Simulation summary

Experimentally, Ru (hcp, P63/mmc) has a bulk modulus of 327 GPa. We ran GFN1-xTB (tight binding) on Ru (Fm-3m) and found that its bulk modulus is 214 GPa.
We ran PET-MAD-S 1.6 (machine-learned potential) on In2Ga3AuSb6 (P3m1) and found that its bulk modulus is 48 GPa.
We ran PBE+D3(BJ) on Sc2H3Br3 (R32) and found that its bulk modulus is 52 GPa.
When CaAl2 (Fd-3m) is measured, the bulk modulus is 47 GPa. We ran MACE-MPA-0 (machine-learned potential) on C15 CaAl2 and found that its bulk modulus is 57 GPa.
When IrCo4Ni2 (No. 8) is calculated with PET-OMat-S (machine-learned potential), the bulk modulus is 182 GPa.
We ran DFT-PBE on CoCuAl2 (No. 225) and found that its bulk modulus is 148 GPa.
We ran PET-OMat-S (machine-learned potential) on Re2AlB2 (No. 65) and found that its bulk modulus is 287 GPa.
When Sr4SeS3 (No. 221) is calculated with DFT-PBEsol, the bulk modulus is 51 GPa.
We ran PET-OMAD-S+D3(BJ) (machine-learned potential) on Ge3Hf3N8 (No. 174) and found that its bulk modulus is 130 GPa.
We ran PET-OMAD-S (machine-learned potential) on Ga3Al3PSb5 (P3m1) and found that its bulk modulus is 52 GPa.
In experiments on Mo (Im-3m), the bulk modulus is 262.6 GPa (298 K, ultrasonic pulse superposition). We ran DFT-PBE on body-centered cubic Mo and found that its bulk modulus is 259 GPa.
We ran Stillinger-Weber (force field) on Cd2ZnSeTe2 (No. 156) and found that its bulk modulus is 50 GPa.
When Ta2NbAl9 (No. 69) is calculated with PET-OMat-S (machine-learned potential), the bulk modulus is 128 GPa.
When YSc2AlN4 (No. 10) is calculated with DFT-r2SCAN, the bulk modulus is 202 GPa.
When Au2CuInSb (P3m1) is calculated with PET-OMAD-S (machine-learned potential), the bulk modulus is 92 GPa.
We ran DFT-PBE on Cu2OSe (No. 115) and found that its bulk modulus is 92 GPa.